With PET-OMat-S (machine-learned potential), we obtain for NbSiC₂ (P3m1) a lowest optical-branch frequency at the BZ center (negative for an imaginary mode) of 24.29 1/cm.

With r²SCAN, we obtain for Pd2CuAl (P-6m2) (at 4 GPa) a length of lattice vector a of 2.773 Å, a length of lattice vector c of 16.52 Å, a density of 9.157 g cm⁻³, an avg. NN distance r_NN of 2.535 Å and an average nearest-neighbor distance at the 12-coordinate Pd site of 2.733 Å.

With PBEsol, we obtain for NiAs-type CoAs a mean atomic volume of 13.3 Å³ per atom. Measurements on CoAs (Cmcm) find a volume of 13.43 Å³/atom (diffraction).

With PET-OMAD-S (machine-learned potential), we obtain for Ga₂AlNAs₂ (I4̄m2) an incompressibility of 89 GPa.

With LDA, we obtain for B4N3As (Pmm2) (on the lattice of B4N3P) a mean density of states in a window of roughly ±0.2 eV centred on E_F of 0.057 states/eV per atom.

With PBE, we obtain for MnFeCoNi intermetallic (Amm2) a spin polarization near the Fermi level of -59.29 % and a maximum local spin moment of 3.156 μ_B.

With r²SCAN, we obtain for Ti₃Rh₅ intermetallic (Pbam) (shear strain of +2.25% between the [100] and [001] directions) a calculated band gap E_g of 0.00 eV.

Calculations on AsSbSTe₂ (R3m) with PET-OMat-S+D3(BJ) (machine-learned potential) yield a Hill-averaged shear modulus G_H of 21.49 GPa, a modulus of elasticity (Hill average) of 54.69 GPa, an elastic modulus C11 of 80.22 GPa, an elastic modulus C12 of 24.72 GPa, an elastic modulus C13 of 27.63 GPa and an elastic modulus C33 of 48.96 GPa.

Calculations on the cobalt platinum nickel silicide Co₂PtNiSi₄ (Pm) (under biaxial strain of -0.5% in the (001) plane) with PBEsol yield a mean density of states in a window of roughly ±0.2 eV centred on E_F of 0.259 states/eV per atom, a strain-induced change in total energy of 0.729 meV per atom and a mean in-plane normal stress in the tension-positive convention of -1.817 GPa.

Calculations on ZnPbSSe (P3m1) with r2SCAN+rVV10 yield a calculated band gap E_g of 1.01 eV.

Calculations on the rubidium cesium copper bromide RbCsCuBr₄ (I4̄m2) with PET-OMat-S (machine-learned potential) (remark: without LO-TO splitting) yield a highest optical phonon frequency at Γ of 217 1/cm.

With PBE, we obtain for SrMnSn₂ intermetallic (I4/mmm) (remark: not the ground state) a formation energy from the elements of -0.18 eV/atom.

With r²SCAN, we obtain for KNiPS₄ (P4₂/mnm) (under biaxial strain of +3% in the (001) plane) a length of lattice vector a of 8.529 Å, a length of lattice vector c of 10.59 Å, a density of 2.215 g cm⁻³, an avg. NN distance r_NN of 2.258 Å, a shortest P–neighbor distance in the first coordination shell of 2.045 Å and a distance from P to its farthest first-shell neighbor of 2.051 Å.

With LDA+SOC, we obtain for InGa₃Se₃S (P3m1) (external pressure of 1 GPa) a CBM effective mass of 0.09 m_0.

With PBE, we obtain for In4GaSb2As3 (R3m) a formation energy from the elements of -0.16 eV/atom.

Calculations on alpha-Sn (Fd-3m) with PBE0 yield a calculated band gap E_g of 0.00 eV. In experiments on it, the band gap is 0.0 eV (α (gray tin), zero-gap).

With SCAN, we obtain for a two-dimensional (2D) nanosheet of WSSe (biaxial strain ε_∥ = +1%) a strain-induced change in total energy of 3.117 meV per atom and a mean in-plane 2D stress (positive = tensile) of 1.690 N/m.

Calculations on In₄Te₂SeS (Cm) with LDA yield a m_h* (harmonic average over directions) of 0.306 m_0.

With SevenNet-l3i5 (machine-learned potential), we obtain for Sr₂AsF (P4/mmm) (under biaxial strain of -1% in the (001) plane) a strain-induced change in total energy of 1.785 meV per atom and a mean in-plane normal stress in the tension-positive convention of -1.097 GPa.

With PBEsol, we obtain for InAlPSb (P3m1) a mean atomic volume of 27.2 Å³ per atom.

With PBE, we obtain for the cobalt copper tin phosphide CoCu₃SnP₁₀ (R3m) a mean atomic volume of 18.0 Å³ per atom.

Calculations on Ag3Cu2In (P-6m2) (+3% biaxial strain in the (0001) plane) with PW91 yield a mean atomic volume of 17.4 Å³ per atom.

With PBE, we obtain for NaFeN (P63mc) (+1% biaxial strain in the (10-10) plane, other dimensions held) a lowest optical-branch frequency at the BZ center (negative for an imaginary mode) of 48.68 1/cm.

Calculations on the lutetium indium nitride LuInN₂ (P3m1) with PET-OMAD-S (machine-learned potential) yield an incompressibility of 114 GPa.